Simulation summary

DFT (PBEsol) run on La3Ti2N3O4 [I-4m2, #119], uniaxial strain ε = -0.5% along [001] finished: average volume per atom = 13.0 Å³/atom
PET-MAD-S 1.6+D3(BJ) (machine-learned potential) run on Mo2S3Se [Pmn2_1, #31], (010) in-plane biaxial strain of -1.5% finished: average volume per atom = 18.1 Å³/atom
DFT (PBE) run on Pb2NbHfO6 [P4/mmm, #123] (remark: doubtful) finished: crystallographic density D_x = 9.249 g/cm3, length of lattice vector c = 8.249 Å, mean distance d_avg of the 6 nearest atoms from the Hf site = 2.078 Å
SevenNet-0 (machine-learned potential) run on NbVZn6 [P4/mmm, #123], (001) in-plane biaxial strain of +1.5% finished: E_strain = 2.322 meV/atom, mean in-plane stress σ_∥ (positive = tensile) = 1.610 GPa
PW91 run on HfZrCuP [P2_1/m, #11] finished: computed energy band gap = 0.00 eV
SevenNet-l3i5 (machine-learned potential) run on TiMoAl2 [Amm2, #38] finished: average volume per atom = 15.7 Å³/atom
HSE06 hybrid DFT run on HfTi3O8 [P-4m2, #115], +6.75% [110]/[001] shear strain (remark: doubtful: the cells may differ in a second way, such as a distortion that only some of them made, so their differences needn't come from the stated change) finished: computed energy band gap = 3.60 eV
DFT (PBE) run on argutite (GeO2), (100) in-plane biaxial strain of -1% finished: average volume per atom = 9.7 Å³/atom; vs lab value: unstrained GeO2 (P42/mnm): volume = 9.26 Å³/atom (diffraction)
DFT (PBE) run on Co2RuAl [Fm-3m] finished: magnetic moment per atom = 1.07 μ_B/atom
r2SCAN meta-GGA run on Sn2WSiO8 [R3m, #160], pressure: 0.5 GPa finished: relative volume change = -0.725 %
DFT (PBEsol) run on P2FeGaO6 [R3m, #160] finished: crystallographic density D_x = 3.724 g/cm3, mean nearest-neighbour distance = 1.701 Å, lattice parameter a = 5.395 Å, length of lattice vector c = 15.04 Å, mean distance d_avg of the 3 nearest atoms from the P site = 1.654 Å
optB88-vdW run on WMoTe4 [P-6m2, #187] finished: minimum optical phonon frequency ω_min at the Γ point (imaginary modes negative) = 19.06 cm-1
r2SCAN meta-GGA run on GaIn2BN4 [Pm, #6] finished: m_e* = 0.17 m_0
DFT (PBE) run on Pb2ZrTiO6 [P4/mmm, #123], P = 5 GPa, initial space group P4/mmm finished: lattice parameter a = 5.695 Å, length of lattice vector c = 4.067 Å, crystallographic density D_x = 8.177 g/cm3, mean nearest-neighbour distance = 2.153 Å, shortest interatomic distance involving Pb = 2.848 Å
RPBE run on PbCaHf2O6 [P4/mmm, #123], pressure: 6 GPa finished: computed minimum direct band gap = 3.650 eV
DFT-LDA run on HfSi7C8 [P3m1, #156], at the lattice parameters of GeSi7C8 finished: computed minimum direct band gap = 1.394 eV